{"compound": "Ga8Te7Se5", "space_group": "P1", "method": "HSE06", "theoretical energy gap [eV]": 2.0}
{"compound": "Ti2GeO6", "space_group": "#136", "method": "r2SCAN+U", "theoretical energy gap [eV]": 2.0}
{"compound": "ordered CdSe1.5S0.5", "space_group": "#7", "method": "HSE06", "theoretical energy gap [eV]": 1.6}
{"compound": "2H-TaTe2", "space_group": "P63/mmc", "method": "r2SCAN+rVV10", "theoretical energy gap [eV]": 0.0, "observed": "TaTe2 (C2/m): band gap 0 eV (metallic, no gap)"}
{"compound": "MgTeSe", "space_group": "#31", "method": "HSE06 with spin-orbit coupling", "theoretical energy gap [eV]": 1.1}
{"compound": "B5As4P", "space_group": "#119", "method": "HSE06", "theoretical energy gap [eV]": 1.6}
{"compound": "Sc3NiC4", "space_group": "#71", "method": "LDA", "theoretical energy gap [eV]": 0.0, "observed": "band gap 0 eV (a metal, no gap)"}
{"compound": "GaHfNbO6", "space_group": "#102", "method": "HSE06", "theoretical energy gap [eV]": 3.8}
{"compound": "LiLa2SbS5", "space_group": "#62", "method": "r2SCAN", "theoretical energy gap [eV]": 1.0}
{"compound": "NaCoO2", "space_group": "Pna21", "method": "r2SCAN+U", "theoretical energy gap [eV]": 1.6}
{"compound": "RbNaAl2Bi2Sb6", "space_group": "Pmn21", "method": "HSE06", "theoretical energy gap [eV]": 0.7}
{"compound": "CoFe2N3", "space_group": "#44", "method": "r2SCAN", "theoretical energy gap [eV]": 0.0}